cubic perovskite TiBaO₃, at 4 GPa; r²SCAN; shear modulus (Hill average) 126.5 GPa; Young's modulus (Hill average) 312.9 GPa; elastic constant C12 124.3 GPa; elastic constant C44 137.9 GPa; Poisson's ratio (Hill average) 0.237; vs experiment: TiBaO3 (P4mm) at ambient pressure: Poisson's ratio = 0.31 (ceramic, density 5.5 g/cm3); TiBaO3 (cubic, Pm-3m) at ambient pressure: Young's modulus = 120 GPa (ceramic, above Tc), C12 = 140 GPa, C44 = 108 GPa (single crystal, paraelectric phase); TiBaO3 (tetragonal, P4mm) at ambient pressure: shear modulus = 67 GPa (polycrystal, 293 K, isotropic average from single-crystal data)
Li2Mg3As2Te (space group P4/mmm), on the lattice of Li2Mg3As2Se; GGA-PBEsol; density of states within about 0.2 eV of the Fermi level 0.263 states/eV per atom
CrK₃F₇ (space group P4/mbm, no. 127), -1.5% uniaxial strain along [100]; GGA-PBE; net moment 0.2 μB/atom
MnNF (space group Pmn2₁, no. 31), +2% uniaxial strain along [001]; GGA-PBEsol; net moment 0.6 μB/atom
cubic ZrO₂, at 10 GPa; rigid-ion Morse (force field); volume 11 Å³/atom; vs experiment: ZrO2 (Fm-3m) at ambient pressure: volume = 11.34 Å³/atom (diffraction)
ilmenite SnZnO₃, +1.5% biaxial strain in the (0001) plane; GGA-PBE; energy relative to the unstrained cell 5.244 meV/atom; mean in-plane stress, positive in tension 4.581 GPa
TiSiC₂ (space group P3m1, no. 156), -1% biaxial strain in the (11-20) plane; GGA-PBEsol; hole mass (harmonic mean over directions) 0.603 m_e; energy relative to the unstrained cell 3.005 meV/atom; mean in-plane stress, positive in tension -3.706 GPa
Co₂IrTa (space group P4/mmm, no. 123); GGA-PBEsol; volume 13 Å³/atom
ordered ZnSe₀.₅Te₀.₅ (space group P3m1, no. 156), -1% biaxial strain in the (11-20) plane; GGA-PBEsol (remark: without LO-TO splitting); top optical phonon 220 cm-1
AlScSi₂O₇ (space group C2, no. 5); SevenNet-l3i5 (machine-learned potential); shear modulus (Hill average) 72.65 GPa; Young's modulus (Hill average) 190.3 GPa; Poisson's ratio (Hill average) 0.309; longitudinal speed of sound in a polycrystal 8.828 km/s; transverse speed of sound in a polycrystal 4.637 km/s; elastic Debye temperature 700.0 K
ordered CuIn₀.₅Al₀.₅O₂ (space group C2/m, no. 12); GGA-PBEsol; shortest distance from In to its first shell of neighbours 2.146 Å; longest distance from In to its first shell of neighbours 2.181 Å
Ge2ZrTiO6 (space group Fm-3m); MACE-MPA-0 (machine-learned potential); volume 13 Å³/atom